Calculated properties

Within DFT-PBEsol, LaIrPt [Imma, #74] is found to have a lowest Γ-point phonon frequency excluding acoustic modes (imaginary reported as negative) of 58.80 1/cm.
Pd3Zn [P-6m2] was studied in HSE12s, where its cell volume per atom equals 14.8 Å³ per atom.
Within DFT (r2SCAN), LaInGaSn [Pmmm, #47] is found to have an a-axis length of 4.515 Å, a b of 4.629 Å, a lattice parameter c of 4.901 Å, a D_calc of 7.168 g/cc and a mean nearest-neighbour distance of 3.233 Å.
ScRh2NiB [P4/mmm, #123] ((110) in-plane biaxial strain of +1.5%) was studied in hybrid DFT (HSE06), where its DOS near EF (about ±0.2 eV) equals 0.040 states/eV per atom, its E(ε) − E(0) equals 6.444 meV atom⁻¹ and its mean in-plane normal stress in the tension-positive convention equals 5.272 GPa.
orthorhombic-II HfO2 ((001) in-plane biaxial strain of -1.2%) was studied in hybrid DFT (HSE06), where its cell volume per atom equals 9.8 Å³ per atom. Experimentally, unstrained HfO2 (P21/c) has a volume of 11.53 Å³/atom (diffraction).
Within hybrid DFT (HSE06), ZrTa2AlC2 [P63/mmc, #194] is found to have a theoretical band-gap energy of 0.00 eV.
Hf2ZrCN2 [I4/mmm, #139] was studied in PET-OMAD-S (machine-learned potential) (remark: without LO-TO splitting), where its highest-frequency Γ mode without LO–TO splitting equals 615 1/cm.
L12 Cu3Al [Pm-3m, #221] was studied in DFT-PBEsol, where its cell volume per atom equals 12.0 Å³ per atom.
ZrTaSn [P4/nmm, #129] was studied in PET-MAD-S 1.6 (machine-learned potential), where its cell volume per atom equals 21.2 Å³ per atom.
Within CAM-B3LYP+SOC, LaSc5O9 [Cm] (-1.6% uniaxial strain along [010]) is found to have a theoretical band-gap energy of 7.87 eV.
Within HSE12, TaAl5 [Cm, #8] is found to have a theoretical band-gap energy of 0.00 eV.
Within hybrid DFT (HSE06), MgZn3O4 [P-43m, #215] (pressurized to 4 GPa) is found to have a theoretical band-gap energy of 2.99 eV. In experiments on MgZn3O4 (alloy, P63mc), the band gap is 3.83 eV (film, optical absorption).
Within DFT (r2SCAN), Cd3ZnO4 [P-43m] is found to have a cell volume per atom of 15.0 Å³ per atom.
Within optB88-vdW, MgIn2Se4 [I422, #97] is found to have an E_f of -0.51 eV per atom.
beta-PtAl was studied in LAK, where its cell volume per atom equals 14.6 Å³ per atom.
Within SCAN, Y3RhIn2Al3 [P-62m] is found to have a cell volume per atom of 21.5 Å³ per atom.
Within r²SCAN+rVV10, Ir4GeSi [P4/mmm, #123] (using the Ni4GeSi cell parameters) is found to have a theoretical band-gap energy of 0.00 eV.
Within r²SCAN+D3(BJ)-ATM, Mg2CdZnTe4 [P-42m, #111] is found to have a mh* (harmonic average over directions) of 0.341 m₀.
GaAl4P2As3 [I-4m2, #119] (uniaxially strained by +0.75% along [110]) was studied in DFT (LDA), where its cell volume per atom equals 21.4 Å³ per atom.
Within DFT (r2SCAN), Sn3GeRuP4 [P1, #1] is found to have an E_f of -0.18 eV per atom.
Within GW (G0W0 from r²SCAN), CaMg2Al2N4 [Cm, #8] is found to have a theoretical band-gap energy of 3.70 eV.
CaCl2 [Pbcn] was studied in DFT (r2SCAN) (remark: without LO-TO splitting), where its highest-frequency Γ mode without LO–TO splitting equals 258 1/cm.
Within DFT-PBEsol, TiAl3-type TaNi3 ((001) in-plane biaxial strain of -3.6%) is found to have a lowest Γ-point phonon frequency excluding acoustic modes (imaginary reported as negative) of 152.5 1/cm.
NaLi2YP2 [P-3m1, #164] was studied in MACE-MPA-0 (machine-learned potential), where its cell volume per atom equals 18.1 Å³ per atom.